Calculated properties

Crystal, Symmetry, System, measured, Functional, Remark, Result
Ta2VCN2, P3m1, -, -, SevenNet-l3i5 (machine-learned potential), -, lowest zone-center optical phonon frequency (negative if imaginary) 90.43 cm⁻¹
osbornite (TiN), -, (110) in-plane biaxial strain of +1.5%, unstrained TiN (Fm-3m): volume = 9.51 Å³/atom (diffraction), DFT (LDA), -, mean atomic volume 9 Å3/atom
Hg4S2SeTe, "P1, no. 1", "Cm configuration, 54% heteroatomic pairs", -, DFT-PBE, -, mean atomic volume 31 Å3/atom
TlAlBi2, P4/mmm, -, -, PET-OMAD-S (machine-learned potential), -, Hill shear modulus 12.36 GPa; Young's modulus (Voigt–Reuss–Hill average) 34.27 GPa; C11 64.91 GPa; C12 49.07 GPa; C13 44.17 GPa; C33 52.64 GPa
ZrMo5N6, "C2/m, no. 12", -, -, AM05, -, formation energy per atom -0.7 eV per atom
CdZn3Se4, "Pmm2, no. 25", (100) in-plane biaxial strain of +1.2%, "CdZn3Se4 (alloy, F-43m): band gap = 2.46 eV (film, 15 K, photoluminescence)", HSE06@PBE, -, calculated energy gap 1.6 eV
BaCaTi2O6, "P4/mmm, no. 123", (001) in-plane biaxial strain of +4.5%, -, PET-MAD-S 1.6 (machine-learned potential), -, mean atomic volume 13 Å3/atom
ZrPtS4, "P2/m, no. 10", +1.6% biaxial (100) strain at constant perpendicular cell length, -, PBE+D3(BJ), -, ΔE vs. the undeformed cell 4.623 meV/atom; mean in-plane stress σ∥ (positive = tensile) 2.380 GPa
SnPbSeTe, -, sheet, -, DFT-PBE, -, average nearest-neighbor distance 2.866 Å; geometric thickness (center to center of the outermost atoms) 3.043 Å; cell parameter a 4.485 Å; b 4.491 Å; mean Pb-site bond distance (CN = 3) 3.086 Å
ScGaGeSiO7, "P1, no. 1", (001) in-plane biaxial strain of -2%, -, DFT-r2SCAN, -, reciprocal of the direction-averaged inverse hole effective mass 1.749 m_e; ΔE vs. the undeformed cell 7.102 meV/atom; mean in-plane stress σ∥ (positive = tensile) -5.186 GPa
MnZrO3, "R-3, no. 148", uniaxially strained by -0.8% along [1-100], -, DFT-PBEsol, doubtful, reciprocal of the direction-averaged inverse hole effective mass 4.989 m_e
BaPbIrO4, "I4mm, no. 107", -, -, MACE-MPA-0 (machine-learned potential), -, mean atomic volume 15 Å3/atom